Computed values

[rev-vdW-DF2] Br2 Ge1 La2 (space group R-3m) (remark: without LO-TO splitting): highest phonon wavenumber at q = 0 (without LO–TO splitting) = 183 cm^-1
[MACE-MPA-0 (machine-learned potential)] Y1 Zr3 (space group Pm-3m) (remark: without LO-TO splitting): highest phonon wavenumber at q = 0 (without LO–TO splitting) = 105 cm^-1
[BLYP] ordered Si0.5Ge0.5 (space group P-3m1), (11-20) biaxial strain, ε_∥ = +2.4%, ε_⊥ = 0 (remark: without LO-TO splitting): highest phonon wavenumber at q = 0 (without LO–TO splitting) = 429 cm^-1; vs observed: Si0.5Ge0.5 (diamond-type random alloy, Fd-3m): highest zone-centre phonon 490 cm⁻¹ (film, 300 K, Raman scattering)
[SevenNet-l3i5 (machine-learned potential)] YNbO4 (space group P21/c) (remark: without LO-TO splitting): highest phonon wavenumber at q = 0 (without LO–TO splitting) = 776 cm^-1; vs observed: YNbO4 (M fergusonite (monoclinic), C2/c): highest zone-centre phonon 832 cm⁻¹ (Raman-active modes only, Raman spectroscopy)